PtLu₂Li (Fm3̄m, cubic), (111)-oriented surface, same facet, different termination; r2SCAN; work function 2.67 eV
CsPaO3 (Cmcm); r²SCAN+rVV10; energy of formation -3.25 eV/atom
ZrCl (R-3m); r²SCAN+rVV10; volume 22.6 Å³/atom; vs experimental value: volume = 22.37 Å³/atom (diffraction)
Sn₇Nb₃ (P1̄, triclinic), (001)-oriented surface; r²SCAN+rVV10; surface energy 0.66 J/m2
HfO2: monoclinic HfO2 with 1 Ti and 2 H added, and 1 Hf removed, structure 1663db; PBEsol; energy from the start 0.67 eV
GaAs grown in a hydrogen ambient (10^−4 bar, 600 °C, anion share 0.4) with Zn at a doping level of 10^17.44 cm⁻³ and given a post-growth anneal at 600 °C; HSE (33% exact exchange) defect energies in mass action (remark: an upper limit); log10 of the compensating charge per cm³ 12
Pd₄SrRb (F4̄3m, cubic), (110)-oriented surface; LDA; work function 3.25 eV
ThYP₂ (R3̄m, rhombohedral); r2SCAN; net moment 0.00 μB/atom
CuPbI₃ (C2/m, monoclinic); r²SCAN+rVV10; net moment 0.00 μB/atom
NaGe₂N₃ (Cm, monoclinic); r2SCAN; volume 12.2 Å³/atom
SnPbS₃ (Pnma, orthorhombic), H interstitial (Hᵢ); the study of a defect (r²SCAN+rVV10, against HSE06's band edges, with one trapped carrier's self-interaction removed); defect's formation energy in mid-gap, under the growth that favours it 0.82 eV
Ag₃Pd overlayer on the Ag(111) substrate at 40 °C; RPBE energies in a Boltzmann average over cells with 0 to 3 CO; CO coverage 0.25 ML
NbRh3 (P63/mmc), (0001) surface; PBE; work function 4.88 eV
ZrSiSe (P4/nmm, tetragonal); r²SCAN+rVV10; volume 18.6 Å³/atom; vs experimental value: volume = 18.30 Å³/atom (diffraction)
CaBaLi₂H₆ (Cm, monoclinic); PBEsol; density 3.01 g/cm³
stannite GaZn₂CuSe₄ (I4̄2m, tetragonal), neutral Se vacancy (V_Se), Se-rich limit; r²SCAN+rVV10; defect formation energy 3.44 eV